| crystal | symmetry | case | functional | remark | result | measured |
|---|---|---|---|---|---|---|
| Ge5SiP6 | Cm, monoclinic | uniaxial [100] strain of -1.2% | PBE+D3(BJ) | doubtful: the gap is so narrow that the bands may be inverted | CBM effective mass 0.26 m0 | - |
| Be3B2O6 | P42/mnm | -3% uniaxial strain along [100] | HSE06@PBE | - | calculated minimum direct energy gap 9.986 eV | - |
| SiO2 | I-42d, tetragonal | - | r²SCAN+D3(BJ) | - | minimum optical phonon frequency ω_min at the Γ point (imaginary modes negative) 154.3 cm^-1 | - |
| BaZrO2Se | P4/mmm | at 5 GPa | HSE06@PBE | - | calculated band gap E_g 2.8 eV | - |
| α-TiNBr | - | - | hybrid DFT (HSE06) | - | calculated band gap E_g 1.6 eV | - |
| hcp Ag | P63/mmc | -3.6% biaxial strain in the (0001) plane | DFT (PBE) | - | calculated band gap E_g 0.0 eV | unstrained Ag (phase not stated): band gap 0 eV (a metal, no gap) |
| ordered Li3P0.5As0.5 | P-6m2, hexagonal | - | DFT (PBE) | - | atomic volume 16 A^3/atom | - |
| Fe3CoB2 | Fmm2, orthorhombic | +2.4% strain along [010], no Poisson relaxation | DFT (PBE) | - | mean nearest-neighbor separation 2.149 angstrom; distance from cobalt to the closest atom in its first coordination shell 2.175 angstrom; longest Co–X distance (X = first-shell neighbor) 2.712 angstrom | - |
| CoPtAl2 | P4/mmm | +2% biaxial strain in the (001) plane | CHGNet 0.3.0 (machine-learned potential) | - | energy relative to the unstrained structure 4.458 meV per atom; mean in-plane stress (negative in compression) 2.685 GPa | - |
| ordered W0.5Mo0.5Se2 | P-6m2, hexagonal | +1.5% equibiaxial strain in (0001), other strain components zero | GFN1-xTB (tight binding) | without LO-TO splitting | highest phonon wavenumber at q = 0 (without LO–TO splitting) 298 cm^-1 | - |
| Hf4CN3 | Pm-3m, cubic | - | DFT (PBE) | - | electronic DOS in a window of about ±0.2 eV centered on the Fermi energy 0.256 states/eV per atom | - |
| VNb5N6 | P-6m2, hexagonal | (11-20) biaxial strain, ε = +2% | DFT (r2SCAN) | - | electronic DOS in a window of about ±0.4 eV centered on the Fermi energy 0.232 states/eV per atom | - |
| ordered Sb2Se1.5S1.5 | Pmn21, orthorhombic | (010) biaxial strain, ε = -0.8% | PBE+D3(BJ) | - | directionally averaged hole effective mass (harmonic mean) 1.400 m0; energy relative to the unstrained structure 0.881 meV per atom; mean in-plane stress (negative in compression) -0.689 GPa | - |
| InGaAs2 | P-4m2 | on the lattice of InGaSb2 | DFT (PBE) | without LO-TO splitting | highest phonon wavenumber at q = 0 (without LO–TO splitting) 173 cm^-1 | - |
| In4AlGaAs4Sb2 | P3m1, trigonal | - | HSEsol | - | calculated minimum direct energy gap 0.428 eV | - |
| La2CoNi7Zn2 | P-6m2 | - | DFT (PBEsol) | - | atomic volume 14 A^3/atom | - |
| Pb2FeTaO6 | Pmm2, orthorhombic | - | rSCAN | not the ground state | electronic DOS in a window of about ±0.2 eV centered on the Fermi energy 0.083 states/eV per atom; near-E_F spin polarization -48.77 %; largest local spin magnetic moment μ_spin 4.061 Bohr magnetons | Pb2FeTaO6 (alloy, R3m): ordered moment 3.08 μB (for Fe, 10 K, neutron powder diffraction) |
| Mn3GaN | Pm-3m | - | DFT-LDA | - | net magnetization 0.6 μB per atom | - |
| ordered Si0.5Ge0.5 | P-6m2, hexagonal | - | DFT (PBE) | - | atomic volume 22 A^3/atom | - |
| Sn2GeC | P3m1 | - | PET-MAD-S 1.6 (machine-learned potential) | - | formation energy 0.6 eV atom⁻¹ | - |
| Ni3Si | Pm-3m | on the lattice of Ni3Ge | DFT (PBEsol) | - | mean nearest-neighbor separation 2.495 angstrom; mean distance d_avg of the 12 nearest atoms from the Si site 2.495 angstrom | - |
| NbVC2 | P4/mmm, tetragonal | - | DFT (r2SCAN) | - | electronic DOS in a window of about ±0.2 eV centered on the Fermi energy 0.492 states/eV per atom; mean carrier speed at the Fermi energy 5.292 10⁵ m/s | - |
| Hf2Nb2TiC5 | I4mm | at 2 GPa | SCAN | - | electronic DOS in a window of about ±0.2 eV centered on the Fermi energy 0.255 states/eV per atom | - |
| ZrSSe | - | two-dimensional (2D) nanosheet | DFT (PBE) | - | calculated band gap E_g 0.7 eV | - |
| La3PbN | Pm-3m | at 1 GPa | PBE+D3 | - | calculated band gap E_g 0.0 eV | - |
| ScAlIn2N4 | P2/m | -2% biaxial strain in the (001) plane | DFT (PBE) | - | calculated band gap E_g 0.9 eV | - |
| B2 CoGa | - | - | DFT (r2SCAN) | - | atomic volume 11 A^3/atom | volume 11.92 Å³/atom (diffraction) |
| PtAu | Imma, orthorhombic | - | DFT (PBE) | doubtful: it includes the strain energy of another functional's geometry | total-energy difference E − E(ordered R-3m) 28.41 meV per atom | - |
| BaSrHfZrO6 | Pmmm | +1% uniaxial strain along [001], other dimensions held | DFT (PBEsol) | - | CBM effective mass 0.48 m0 | - |
| ordered Sn0.5Ge0.125Si0.375 | Pm, monoclinic | uniaxial [010] strain of -3% | DFT (PBE) | - | electronic DOS in a window of about ±0.2 eV centered on the Fermi energy 0.097 states/eV per atom; energy relative to the unstrained structure 6.014 meV per atom; longitudinal stress in uniaxial tension (+) or compression (−) -2.170 GPa | - |
| ZnCdGe2O6 | R3, rhombohedral | - | MACE-MPA-0 (machine-learned potential) | - | formation energy -1.6 eV atom⁻¹ | - |
| Ga5AlP4As2 | Cm | -4.5% biaxial strain in the (100) plane, other dimensions held | HSE06@PBE | - | calculated band gap E_g 1.7 eV | - |